First-principles data

[r2SCAN meta-GGA] ZnGeAsP in I212121, orthorhombic: ΔE_mix vs. I-42d ZnGeAs2 and I-42d ZnGeP2 = 7.463 meV atom⁻¹
[GGA-PBE] TaGa2Ag in Fmmm: density of electronic states g(E) within roughly 0.4 eV on either side of the Fermi level = 0.849 states/eV per atom
[r2SCAN meta-GGA] ScInO3 in R-3, rhombohedral, (11-20) face, 10.7 Å film: surface energy γ = 1.58 J/m2
[GGA-PBE] willemite-II Si3N4 in I-43d, cubic, C-on-N substitution, 1 in 16: total spin magnetic moment of the cell = 1 μ_B, max. atomic spin moment ms = 0.222 μ_B
[GGA-PBEsol] β-HgS in F-43m: atomic volume = 25.5 Å³/atom; vs observed: volume = 25.05 Å³/atom (diffraction)
[LAK] HfZrSe4 in I-4m2, tetragonal, (100) face, 7.9 Å film (remark: doubtful: it includes the strain energy of another functional's geometry): surface energy γ = 0.27 J/m2
[rSCAN] B5P3As2 in Imm2 (remark: doubtful: it includes the strain energy of another functional's geometry): E_form = -0.32 eV atom⁻¹
[HSEsol] GeBiSbTe4 in R3m, rhombohedral, nanosheet, 2 layers: theoretical lowest direct bandgap = 0.747 eV; vs observed: bulk GeBiSbTe4 (trigonal, R-3m): band gap = 0.2 eV
[MS2] rocksalt LiCl, neutral interstitial H atom, 32-atom cell, Li-rich (remark: doubtful: it includes the strain energy of another functional's geometry): ΔEf = 2.97 eV
[GGA-PBEsol] PdPt2Ni in Pmmm, (110) surface, 8.9 Å film: E_vac − EF = 5.51 eV
[HSE06@PBE] SnGe4STe4 in Cm, monoclinic, (010) face, 8.4 Å film: CBM depth below vacuum = 3.81 eV
[GGA-PBEsol] MgZnSe2 in R-3m, neutral Mg interstitial, 28-atom cell, from the pure elements: ΔEf = -0.16 eV